CuAgGa4As2Te4 (C222)
functional: DFT (r2SCAN)
volume: 26.8 Å3/atom

triclinic CaGe₂O₅
functional: DFT-PBEsol
volume: 11.4 Å3/atom
observed: volume 11.35 Å³/atom (diffraction)

InNi₈CuSn₂ (P3m1, #156)
functional: MACE-MPA-0 (machine-learned potential)
volume: 13.2 Å3/atom

SrIrNi (Imma)
functional: SevenNet-0 (machine-learned potential)
volume: 18.3 Å3/atom

CoPd₂PtSe₆ (R3̄, #148)
functional: DFT (r2SCAN)
volume: 19.5 Å3/atom

InCuGa₂Te₄ (I4̄2m, #121)
functional: DFT (r2SCAN)
volume: 31.4 Å3/atom

TaNb₄ (I4/m, #87)
functional: DFT (r2SCAN)
volume: 18.0 Å3/atom

NbV3 (P4/nmm)
functional: hybrid DFT (HSE06)
volume: 14.3 Å3/atom